First-principles data

Task: estimate the r2SCAN result for cubic barium tin oxide (Pm-3m, no. 221).
Answer: volume per atom 14 Å3/atom
Experiment gives it a volume of 13.87 Å³/atom (diffraction).

Task: estimate the PBE result for δ′-dititanium nitride.
Answer: volume per atom 13 Å3/atom
In experiments on it, the volume is 12.58 Å³/atom (diffraction).

Task: estimate the PBEsol result for NiFePdCo (P31m, no. 157).
Answer: total magnetic moment per atom 1.4 μB/atom
In experiments on NiFePdCo (alloy, Fm-3m), the saturation moment per atom is 1.453 μB (50 K, isothermal magnetization).

Q: What does HSEsol give for the (1 0 0) face of InGa2As3 (Imm2, no. 44) (4.1 Å thin film)?
A: The calculated E_g (direct) is 2.298 eV.